PBEsol predicts that bcc Fe (Im-3m) has an electronic density of states near the Fermi level (within about 0.2 eV) of 0.949 states/eV per atom, a Fermi-surface average of v_F of 4.154 10⁵ m/s, a near-E_F spin polarization of 45.13 %, a Hill-averaged shear modulus G_H of 98.49 GPa, a Young's modulus E in the Hill approximation of 256.5 GPa and an elastic constant C11 of 312.1 GPa. In experiments on it, the shear modulus is 81.4 GPa (α), the Young's modulus is 197 GPa (298 K) and the C11 is 243.1 GPa (measured constants extrapolated to 0 K). TPSS predicts that Ni3Cu3Sn2 (Pmm2, orthorhombic) (ε_biax = -1% in the (001) plane) has an electronic density of states near the Fermi level (within about 0.2 eV) of 0.536 states/eV per atom. LDA predicts that Ta2CrSi6 (C222, orthorhombic) has an electronic density of states near the Fermi level (within about 0.2 eV) of 0.399 states/eV per atom. LDA gives GeSb2S4 (R-3m, rhombohedral) an electronic density of states near the Fermi level (within about 0.2 eV) of 0.383 states/eV per atom. PBE gives TiWAl2 (I4/mmm, tetragonal) an electronic density of states near the Fermi level (within about 0.2 eV) of 0.545 states/eV per atom, a Fermi-surface average of v_F of 4.292 10⁵ m/s, a free-carrier plasma energy averaged over all directions of 4.547 eV, a ħω_p,ab of 3.903 eV, a c-axis Drude plasma frequency of 5.617 eV and a ρ_0λ averaged over transport directions of 12.48 10⁻¹⁶ Ω m². LDA gives SiSn (Cm) (remark: doubtful) an electronic density of states near the Fermi level (within about 0.2 eV) of 0.070 states/eV per atom. PBEsol predicts that TiCrN2 (P-3m1) (at 15 GPa) (remark: doubtful) has an electronic density of states near the Fermi level (within about 0.2 eV) of 0.470 states/eV per atom and a Fermi-surface average of v_F of 2.472 10⁵ m/s. GFN1-xTB (tight binding) gives ordered Sn0.5Si2Ge1.5C (Cm, monoclinic) (+1% strain applied along the [001] axis) an electronic density of states near the Fermi level (within about 0.2 eV) of 0.027 states/eV per atom, an elastic strain energy of 0.968 meV/atom and an axial stress under uniaxial loading (tensile positive) of 1.716 GPa.